First-principles data

HSEsol predicts that Ca2MgSe3 (I4/mmm) has a calculated band gap of 2.9 eV.

HSE06 predicts that monoclinic AcCuSe2 (#14) has a calculated band gap of 1.8 eV.

HSE06 gives hexagonal KAuTe (#187) a calculated band gap of 0.0 eV.

HSE06 predicts that cubic LiTlBaMgF6 (#216) has a calculated band gap of 6.2 eV.

HSEsol gives I-copper tungsten sulfide a calculated band gap of 2.5 eV. In experiments on it, the band gap is 2.1 eV (powder, diffuse reflectance).

HSE06 gives chalcopyrite copper aluminum diselenide a calculated band gap of 2.3 eV. When it is measured, the band gap is 2.67 eV (direct).

DD-r²SCANH predicts that monoclinic lithium magnesium orthosilicate (#7) has a calculated band gap of 9.3 eV.

HSE06 gives orthorhombic lutetium oxyhydroxide (#62) a calculated band gap of 5.6 eV.

r²SCAN predicts that tetragonal Ca3BeON2 (#123) has a calculated band gap of 1.7 eV.

r²SCAN+rVV10 predicts that tetragonal KBaMg3As3 (#129) has a calculated band gap of 1.2 eV.

HSE06 gives orthorhombic titanium nitride fluoride (#59) a calculated band gap of 1.7 eV.

HSE06 predicts that LiRhF6 (R-3) has a calculated band gap of 1.9 eV.

HSE06 predicts that monoclinic ordered Na0.8Li2.2NbO4 (#13) has a calculated band gap of 5.6 eV.

r²SCAN+rVV10 gives orthorhombic LaCuO2Br (#63) a calculated band gap of 1.3 eV.

HSE06 predicts that monoclinic TlCr2F7 (#12) has a calculated band gap of 3.9 eV.

HSE06 gives monoclinic lithium orthogermanate (#5) a calculated band gap of 6.1 eV.

HSE06 predicts that rhombohedral ordered Sc0.5Al0.5N (#166) has a calculated band gap of 1.9 eV.

GGA-PBE gives trigonal Lu2O2(CN2) (#164) a calculated band gap of 3.9 eV.

GW (G₀W₀@r²SCAN) predicts that cubic RaZrS3 (#221) has a calculated band gap of 1.6 eV.

GGA-PBE predicts that orthorhombic Gd3GaS6 (#58) has a calculated band gap of 0.8 eV.

HSE06 gives orthorhombic gadolinium chloride (#63) a calculated band gap of 4.7 eV.

r²SCAN+rVV10 predicts that rhombohedral Ir3TeBr7 (#160) has a calculated band gap of 1.1 eV.

HSE06 predicts that tetragonal Al(OH)F2 (#141) has a calculated band gap of 7.5 eV.

HSE06 gives monoclinic SiAs2S5 (#5) a calculated band gap of 3.2 eV.

HSE06 predicts that rhombohedral CaAl2Se4 (#166) has a calculated band gap of 1.7 eV.

GGA-PBE predicts that rhombohedral Pr5Fe2B6 (#166) (spin polarization neglected) (remark: 4f levels left out) has a calculated band gap of 0.0 eV.

HSE06 gives CsRbSe (I4/m) a calculated band gap of 2.4 eV.

r²SCAN gives orthorhombic Cs2AgVS4 (#70) a calculated band gap of 1.6 eV.

r²SCAN gives SrCu4As2 (R-3m) a calculated band gap of 0.0 eV.

HSE06 predicts that tetragonal Ba2PtH2 (#139) has a calculated band gap of 1.3 eV.

r²SCAN predicts that trigonal LiMnTe2 (#156) has a calculated band gap of 0.0 eV.

r²SCAN+rVV10 predicts that NaOH·4H2O (Imm2) has a calculated band gap of 4.6 eV.